We ran DFT (r2SCAN) on hexagonal yttrium monoaluminate in P6$_3$/mmc, hexagonal and found that its cell volume per atom is 12 Å³/atom. In experiments on it, the volume is 12.34 Å³/atom (diffraction).